Computed values

With DFT-HSE06, we obtain for B₂O₆PdZn (R3̄) a calculated least direct gap of 3.36 eV and a calculated band gap with spin-orbit coupling of 3.33 eV.
With DFT-HSE06, we obtain for Bi₂Mn₄O₁₇ (P1̄) a calculated least direct gap of 2.27 eV and a calculated band gap with spin-orbit coupling of 2.19 eV.
Calculations on zinc-blende InN with DFT-HSE06 yield a calculated least direct gap of 0.47 eV and a calculated band gap with spin-orbit coupling of 0.47 eV. Experimentally, it has a band gap of 0.61 eV (zincblende, direct).
With DFT-HSE06, we obtain for Zn3AlAsS3 (Pmn21) a calculated least direct gap of 2.86 eV.
With DFT-HSE06, we obtain for Cu₂O₄Y (C2/c) a calculated least direct gap of 2.16 eV, a density of 6.13 g/cm³ and an energy above competing phases of 6 meV/atom.
Calculations on Cs₂Cu₂GeO₆Ti (P2₁/m) with DFT-HSE06 yield a calculated least direct gap of 3.56 eV and a calculated band gap with spin-orbit coupling of 3.51 eV.
With DFT-HSE06, we obtain for BeN₃SiY (Cc) a calculated least direct gap of 3.07 eV and a calculated band gap with spin-orbit coupling of 2.83 eV.
Calculations on In₂S₄Zn (I4̄) with DFT-HSE06 yield a calculated least direct gap of 2.66 eV and a calculated band gap with spin-orbit coupling of 2.63 eV. Experimentally, In2S4Zn (hexagonal, P63mc) has a band gap of 2.5 eV (powder, 300 K, UV-Vis diffuse reflectance). Experimentally, In2S4Zn (phase not stated) has a band gap of 2.6 eV (single crystal, photoelectric measurements).